{"compound": "geikielite (MgTiO3)", "space_group": "R-3", "system": "-3% uniaxial strain along [0001]", "method": "DFT-r2SCAN", "remark": "without LO-TO splitting", "highest phonon wavenumber at q = 0 (without LO–TO splitting) [cm^-1]": 721, "lab value": "unstrained MgTiO3 (R-3): highest zone-centre phonon = 714 cm⁻¹ (powder, 293 K, Raman spectroscopy)"}
{"compound": "alpha-V2O5", "space_group": "Pmmn, No. 59", "system": "[010] axis strained uniaxially by +4.5%", "method": "DFT-PBEsol", "lowest q = 0 optical phonon frequency ν_opt (minus sign if imaginary) [cm^-1]": 68.36}
{"compound": "Rb2Na2MgZn3As4", "space_group": "Fmm2", "method": "DFT-HSE06", "d_max from Na to its first coordination shell [Å]": 3.179}
{"compound": "ordered Si0.4375Ge0.5625", "space_group": "P3m1, No. 156", "system": "under uniaxial strain of +2.4% in the [0001] direction, other dimensions fixed", "method": "Tersoff (force field)", "lowest q = 0 optical phonon frequency ν_opt (minus sign if imaginary) [cm^-1]": 44.40}
{"compound": "O7 Sb2 Zn2", "space_group": "C2/c, No. 15", "system": "fixed Zn2V2O7 cell", "method": "DFT-r2SCAN", "total (electronic + ionic) dielectric constant": 16.9}
{"compound": "Br6 K1 Na1 Pb2", "space_group": "R3, No. 146", "system": "[1-100] axis strained uniaxially by +1.6%", "method": "DFT-PBEsol", "lowest q = 0 optical phonon frequency ν_opt (minus sign if imaginary) [cm^-1]": 37.29, "average ε∞": 4.243, "mean long-wavelength refractive index": 2.060}
{"compound": "Al2 Bi3 Ga3 P2", "space_group": "R3m, No. 160", "method": "MACE-MPA-0 (machine-learned potential)", "bulk modulus [GPa]": 53}
{"compound": "Au1 Mg1 Zn2", "space_group": "I4/mmm, No. 139", "system": "fixed MgPdZn2 cell", "method": "DFT-r2SCAN", "mean nearest-neighbor separation [Å]": 2.685, "average Au-site bond length (12 nearest neighbors) [Å]": 2.757}
{"compound": "Ge1 Si1 Ta1", "space_group": "C2/m, No. 12", "method": "DFT-PBEsol", "remark": "doubtful", "ħω_p (directional average) [eV]": 5.553}
{"compound": "Co2 La2 Pb1 Si1", "space_group": "P4mm, No. 99", "method": "DFT-r2SCAN", "mean atomic volume [Å³ per atom]": 23.1}
{"compound": "PSeCl", "space_group": "P3m1", "method": "HSE03", "computed direct band gap [eV]": 1.520}
{"compound": "Al2 As1 Ga3 N2 P2", "space_group": "Cm, No. 8", "method": "AM05", "computed Eg [eV]": 0.00}
{"compound": "As1 B4 N2 P1", "space_group": "R3m, No. 160", "system": "[11-20] axis strained uniaxially by +0.8%", "method": "GFN1-xTB (tight binding)", "E_strain [meV per atom]": 0.644, "applied uniaxial stress (σ > 0 for tension) [GPa]": 2.686}
{"compound": "delta-Al3Ni2", "system": "[11-20] axis strained uniaxially by -2%", "method": "HISS", "computed Eg [eV]": 0.00}
{"compound": "Pb3 Si5", "space_group": "I-42m, No. 121", "method": "r2SCAN+rVV10", "formation energy [eV/atom]": 0.39}
{"compound": "Ba1 S1 Se1 Sn1", "space_group": "Pmm2, No. 25", "method": "DFT-HSE06", "computed Eg [eV]": 0.76}